Computed values

DFT-r2SCAN gives ordered NiSn0.25Ge0.75 (P2_1/m) a net magnetic moment of 0.00 μB per atom.
DFT-r2SCAN predicts that SrNdAlO4 (I4mm) (remark: 4f moments left out) has a net magnetic moment of 0.00 μB per atom.
DFT-r2SCAN gives a (1 0 1)-oriented surface of Au2 Ca1 Si2 (I4/mmm) a work function of 3.33 eV.
DFT-r2SCAN gives rubidium orthovanadate (Rb3VO4) (Pmmn) a density of 3.82 g/cm³, an energy above competing phases of 14 meV/atom and a cohesive energy of 4.62 eV/atom.
DFT-r2SCAN predicts that Ga3 Ir4 Si1 (Im-3m) (remark: the magnetic order is undecided) has a net magnetic moment of 0.12 μB per atom.
HSE (33% exact exchange) defect energies in mass action gives GaSb with a GaAs content of 20% and zinc doping of 10^19.2 cm⁻³, for a growth temperature of 680 °C and an anion share of 0.42 a log10 of the holes per cm³ of 19.20, a log10 of the compensating charge per cm³ of 12.95 and a supersaturation of -0.534 eV.
DFT-HSE06 gives orthorhombic dicalcium silicide a calculated band gap of 0.71 eV. Measurements on it find a band gap of 0.9 eV (298 K, from conductivity slope or optical absorption edge, not stated which).
r2SCAN+D4 gives ThNI (R-3m) a formation energy of -1.97 eV per atom.
PBEsol against the same structure predicts that sodium orthovanadate (Na3VO4) (Pnma) (compare: structure) has an energy in PBEsol above the lower structure in its try's report of 26 meV per atom.
r2SCAN+rVV10 gives 1T-nickel ditelluride a density of 7.68 g/cm³, a cohesive energy of 3.55 eV/atom and a states at Fermi level of 0.52 per eV per atom. Experiment gives it a density of 7.575 g/cm³ (hexagonal, 300 K).
DFT-HSE06 predicts that Ba2PdO2Cl2 (I4/mmm) has a calculated least direct gap of 1.52 eV.
an optimally tuned hybrid (PBE-based) gives rhodium trifluoride (RhF3) (R-3c) a tuned share of exact exchange at short range of 21.3 % and a spread of the Wannier function that it's tuned on of 2.02 Å².
DFT-r2SCAN gives C4 Co1 Sc3 (Immm) a formation energy of -0.54 eV per atom.
PBEsol predicts that Si: the Si(001) surface with 1 B, 1 Cl and 2 H added, structure 7be0f8 has an energy from the start of -0.23 eV.
DFT-PBEsol predicts that Pt2 Sb1 Sn1 (P-6m2) has a calculated band gap of 0.00 eV.
PBE spin-spin tensor predicts that the NV⁻ center in diamond with one Si atom at a side site and one at a back site under (−0.7, +2, +0.5)% strain has a zero-field splitting D of 2819 MHz and a rhombic splitting E of 562 MHz.
DFT-r2SCAN predicts that O5 Te1 Tl1 V1 (Pna2_1) has a formation energy of -1.72 eV per atom.
r2SCAN+rVV10 predicts that a (01-13)-oriented surface of Ba1 K2 Po2 (P-3m1) has a surface energy of 0.28 J/m².
DFT-PBE predicts that the (111) surface of IrAuBe2 (Fm-3m) has a surface energy of 1.43 J/m².
DFT-r2SCAN gives B2 RuGa a formation energy of -0.33 eV per atom. When RuGa (Pm-3m) is measured, the formation enthalpy is -70.8 kJ/mol (powder, high-temperature direct synthesis calorimetry).
DFT-r2SCAN predicts that lithium boron nitride (Li3BN2) (P2_1/c) has a density of 1.78 g/cm³, an energy above competing phases of -203 meV/atom and a cohesive energy of 4.38 eV/atom. In the lab, it shows a density of 1.737 g/cm³ (β, monoclinic, calculated from X-ray cell).
DFT-r2SCAN gives a native oxygen interstitial (O(i)) in Cd1 O2 Rb2 (Pbcn) a binding energy of one added O atom of 0.34 eV, a volume that one added O atom takes up of 12.1 Å³ and a change of the cell's net moment with one O atom added of 0.00 μB.
DFT-PBE gives Li1 Os1 (P-6m2) a net magnetic moment of 0.00 μB per atom.
r2SCAN+rVV10 gives Cs2 F6 K1 Rh1 (Fm-3m) a density of 4.78 g/cm³, an energy above competing phases of -49 meV/atom and a cohesive energy of 4.07 eV/atom. When it is measured, the density is 4.59 g/cm³ (elpasolite, powder).